Calculated properties

Task: estimate the r²SCAN+rVV10 result for AlAgBa₂Si₂ (P4̄m2, No. 115).
Answer: magnetic moment 0.00 μB/atom

Q: What does r²SCAN+rVV10 give for CaSeO₃ (R3̄, No. 148)?
A: The magnetic moment is 0.00 μB/atom.

Task: estimate the DFT (r2SCAN) result for CaAuSi (P-6m2) (no spin).
Answer: formation energy per atom -0.71 eV atom⁻¹

Q: What does r²SCAN+rVV10 give for Ga₂S₃ (Cmc2₁, No. 36)?
A: The ρ is 3.91 g/cc, the energy above the lowest-energy combination of other phases is 65 meV/atom and the cohesive energy is 3.81 eV atom⁻¹.
Experimentally, Ga2S3 (Cc) has a cohesive energy of 3.92 eV per atom (heats of formation). Experimentally, Ga2S3 (β) has a density of 3.63 g/cm³ (300 K).

Task: estimate the r²SCAN+rVV10 result for ordered Hg₀.₅Zn₀.₅O (P4₂/mmc, No. 131).
Answer: ρ 7.72 g/cc and cohesive energy 2.94 eV atom⁻¹

Task: estimate the optB86b-vdW result for TlNaCs₂F₆ (Fm3̄m, No. 225).
Answer: formation energy per atom -2.60 eV atom⁻¹

Q: What does hybrid DFT (HSE06) give for Ge₂N₂S (Cmc2₁, No. 36)?
A: The V/N is 15.8 Å³ per atom.

Q: What does DFT (r2SCAN) give for AcCaGe₃ (Cmcm, No. 63)?
A: The V/N is 25.7 Å³ per atom.

Q: What does r²SCAN+rVV10 give for HgZn2F6 (Pnma)?
A: The electron effective mass for density of states calculations is 0.45 mₑ, the smallest principal value of the conduction-band effective mass tensor is 0.44 mₑ, the largest principal value of the conduction-band effective mass tensor is 0.47 mₑ, the energy separation to the next conduction band at the CBM is 1.26 eV, the hole density-of-states effective mass is 7.34 mₑ and the lowest hole effective mass in any crystal direction is 1.24 mₑ.

Q: What does a fit to the RPA's screening (on r²SCAN's bands) give for CsLiCdS2 (I-4m2)?
A: The screening wave vector is 1.22 Å⁻¹.

Task: estimate the DFT (r2SCAN) result for TaZrC₂ (R3̄m, No. 166).
Answer: V/N 12.0 Å³ per atom

Q: What does our DFT code (PBEsol) give for Ru(0001) with 2 added C and 2 added O (configuration 92831f)?
A: The energy relative to the starting structure is -0.78 eV.

Task: estimate the DFT (r2SCAN) result for Al₂USi₂ (Cmmm, No. 65).
Answer: theoretical energy gap 0.00 eV
Experimentally, Al2USi2 (phase not stated) has a band gap of 0 eV (a metal, no gap).

Task: estimate the learned potential, on a structure that it relaxed and DFT didn't result for a (102)-oriented surface of CuTbSb₂ (P4/nmm, No. 129).
Answer: hydrogen adsorption energy predicted by a machine-learning interatomic potential on a structure optimised by the potential rather than by DFT -0.22 eV, CH₃ adsorption energy from a machine learning potential (structure relaxed with that potential, not DFT) 0.42 eV and machine-learning force field (MLFF) ΔE_ads(H) − ΔE_ads(CH₃) after MLFF relaxation with no DFT refinement -0.64 eV

Q: What does DFT (LDA) give for CrOBr (Pmmn, No. 59) (compare: mixture)?
A: The DFT-LDA atomic volume is 16.27 Å³ per atom, the LDA formation energy is -1.429 eV atom⁻¹ and the LDA max. site moment is 2.33 μB.
Experiment gives CrOBr (Pmmn) a volume of 17.40 Å³/atom (diffraction).

Task: estimate the VASP (PBEsol) result for CuGaSe₂ (dopant: Zn, doping density: 10^18.8/cm³, growth: 650 °C at anion share 1 and Cu share 0.75).
Answer: E_A − E_V 0.0408 eV and dopant supersaturation -0.554 eV

Q: What does DFT (r2SCAN) give for ordered Mg₀.₆Zn₀.₄F₂ (C2/m, No. 12)?
A: The magnetic moment is 0.00 μB/atom.

Q: What does DFT (r2SCAN) give for Ga₃RuSc (Pm3̄m, No. 221)?
A: The magnetic moment is 0.00 μB/atom.

Q: What does DFT (r2SCAN) give for ordered NiSn₀.₂₅Ge₀.₇₅ (P2₁/m, No. 11)?
A: The magnetic moment is 0.00 μB/atom.

Q: What does vdW-DF-cx give for BiAc₂I₂ (P3̄m1, No. 164)?
A: The formation energy per atom is -1.27 eV atom⁻¹.

Task: estimate the DFT (r2SCAN) result for Ge: the Ge(001) surface with 1 O, 2 P and 2 H added, structure 3928f6.
Answer: energy relative to the starting structure -0.94 eV

Task: estimate the hybrid DFT (HSE06) result for AlGaO₃ (R3̄, No. 148).
Answer: theoretical smallest direct band-gap energy E_g,dir 6.18 eV
In experiments on AlGaO3 (alloy, R-3c), the band gap is 6.45 eV (film, XPS energy-loss onset).

Task: estimate the PET-MAD, by classical dynamics result for NiBaO₂ (Cmcm, No. 63) (element: O, temperature: 1200, vacancies: 2) (remark: an upper limit).
Answer: log10 O self-diffusivity (or upper limit) in MD simulations with a universal machine-learned force field at T = 1200 K and 2% O-site vacancy concentration -8.11 cm²/s and log σ_ion (or upper bound) for O from uMLIP MD at T = 1200 K and 2% O-site vacancy concentration -2.85 S/cm

Task: estimate the DFT code (r²SCAN) result for GaAs with Be impurities at 10^18.85 cm⁻³, grown at 1000 °C under conditions corresponding to 0 on a scale from anion-poor (0) to anion-rich (1) (remark: an upper limit).
Answer: log10 of the compensating charge density in cm⁻³ 12